First-principles data

DFT (PBE) predicts that TiNb3 [P4/mmm] (no spin) has a ρ of 7.58 g cm⁻³, a cohesive energy of 6.53 eV/atom and an electronic DOS g(E_F) of 1.80 per eV per atom.

r²SCAN+U predicts that Li2MnO3 [Cmc21] (remark: the magnetic order is undecided) has a net magnetization of 0.5 μ_B/atom.

r²SCAN+rVV10 predicts that TiVBr2Cl2 [P2/c] has a formation energy per atom of -1.4 eV/atom.

HSE06 hybrid DFT gives RbLaF4 [Pnma] a computed VBM–CBM gap of 9.0 eV.

r2SCAN meta-GGA predicts that KTaB2O6 [Pmn21] has a ρ of 4.16 g cm⁻³, a formation energy ΔE_cp relative to the most competing phases of 9 meV atom⁻¹ and a cohesive energy of 6.59 eV/atom.

r2SCAN meta-GGA gives KAuF6 [R-3] a ρ of 4.98 g cm⁻³, a formation energy ΔE_cp relative to the most competing phases of -124 meV atom⁻¹ and a cohesive energy of 2.89 eV/atom.

r2SCAN meta-GGA predicts that KNbB2O6 [Pmn21] has a ρ of 3.06 g cm⁻³, a formation energy ΔE_cp relative to the most competing phases of 6 meV atom⁻¹ and a cohesive energy of 6.37 eV/atom.

r2SCAN meta-GGA gives calcium carbonate [Pna21] an atomic volume of 12 Å³/atom. Experiment gives CaCO3 (R-3c) a volume of 12.23 Å³/atom (298 K, diffraction).

r²SCAN+U gives CaCoTc2O6 [R3] a net magnetization of 0.0 μ_B/atom.

r²SCAN+rVV10 gives Hf5Sn2Se12 [R-3m] a ρ of 6.88 g cm⁻³, a formation energy ΔE_cp relative to the most competing phases of 27 meV atom⁻¹ and a cohesive energy of 5.12 eV/atom.

DFT (PBE) predicts that cesium manganese iodide [P63/mmc] has a ρ of 4.47 g cm⁻³, a formation energy ΔE_cp relative to the most competing phases of 9 meV atom⁻¹ and a cohesive energy of 2.63 eV/atom.

r2SCAN meta-GGA predicts that ZrRhSn [P-62m] has a ρ of 9.10 g cm⁻³, a formation energy ΔE_cp relative to the most competing phases of 13 meV atom⁻¹, a cohesive energy of 5.62 eV/atom and an electronic DOS g(E_F) of 0.22 per eV per atom.

r2SCAN meta-GGA gives Er7Au2Po2 [Imm2] (remark: 4f levels left out) a computed VBM–CBM gap of 0.0 eV.

r2SCAN meta-GGA gives iron(II) iodide [Pnnm] a largest atom-resolved magnetic moment of 3.48 μ_B, a saturation magnetization of 0.00 T and an energy advantage of parallel spin alignment over the best alternative arrangement of -64 meV per magnetic atom. Experimentally, FeI2 (P-3m1) has an ordered moment of 3.7 μB (for Fe).

DFT (PBE) predicts that ScCuGa [Pnma] has a ρ of 5.89 g cm⁻³, a formation energy ΔE_cp relative to the most competing phases of -53 meV atom⁻¹, a cohesive energy of 3.94 eV/atom and an electronic DOS g(E_F) of 0.49 per eV per atom.

diffusion Monte Carlo on cohesion (with LDA's fixed nodes) predicts that boron subarsenide (B6As) has an E_coh (DMC) of 5.82 eV/atom.

PBEsol, at the ground state's structure predicts that fergusonite lutetium tantalate [C2/c] has a Ce(III) 5d level depth below E_C (est.) of 0.06 eV.

r2SCAN meta-GGA gives lithium thioantimonite [R3c] a ρ of 2.84 g cm⁻³, a formation energy ΔE_cp relative to the most competing phases of 16 meV atom⁻¹ and a cohesive energy of 3.39 eV/atom.

r2SCAN meta-GGA gives LiNi2H3 [P-3m1] an atomic volume of 7 Å³/atom.

r²SCAN+rVV10 gives zinc phosphorus triselenide [P-1] an E_exf of 15.7 meV/Å^2.

HSEsol gives strontium nitride fluoride [R-3m] a net magnetization of 0.0 μ_B/atom.

r2SCAN meta-GGA gives YCo3OsB4 [Pc] a net magnetization of 0.2 μ_B/atom.

HSE06 hybrid DFT gives Rb4MoO4(O2) [P1] a computed smallest valence-to-conduction band separation at the same k-point of 2.82 eV.

r2SCAN meta-GGA gives Bi2ZnSe4 [Fd-3m] an atomic volume of 28 Å³/atom.